Compound & Symmetry & Case & Theory & Result & experimental value \\
\hline
β-Si3N4 & P63/m & - & MVS & computed band gap 5.26 eV & Si3N4 (amorphous): band gap 5.0 eV (approximate value) \\
fcc platinum & - & uniaxial strain ∥ [001]: +3% & r2SCAN & computed band gap 0.00 eV & unstrained Pt (Fm-3m): band gap 0 eV (a metal, no gap) \\
TaAl2W3 & P4/mmm & - & PBEsol & bulk modulus 223 GPa & - \\
Hf3STe2Se3 & P1, No. 1 & - & r2SCAN+D3(BJ) & density 7.201 g/cm³; mean distance to the nearest neighbour 2.653 Å; lattice constant a 6.581 Å; lattice constant b 6.590 Å; lattice constant c 7.395 Å; mean distance from Se to its 3 nearest neighbours 2.670 Å & - \\
Ta2Si3C5 & P3m1 & -2.25% uniaxial strain along [0001] & SevenNet-l3i5 (machine-learned potential) & energy relative to the unstrained cell 5.790 meV/atom; uniaxial stress, positive in tension -6.822 GPa & - \\
SnSi2O6 & Ima2, No. 46 & - & r2SCAN & density 3.385 g/cm³; mean distance to the nearest neighbour 1.648 Å; lattice constant a 9.378 Å; lattice constant b 4.991 Å; lattice constant c 11.36 Å; mean distance from Si to its 4 nearest neighbours 1.616 Å & - \\
Sn2ZnCa3 & P4/mmm, No. 123 & - & r2SCAN+SOC & volume 26.8 Å³/atom & - \\
CuCrTa2 & Fm-3m, No. 225 & - & HSE06 & elastic constant C44 57.64 GPa; Poisson's ratio (Hill average) 0.381; longitudinal speed of sound in a polycrystal 4.679 km/s; transverse speed of sound in a polycrystal 2.053 km/s; elastic Debye temperature 280.7 K & - \\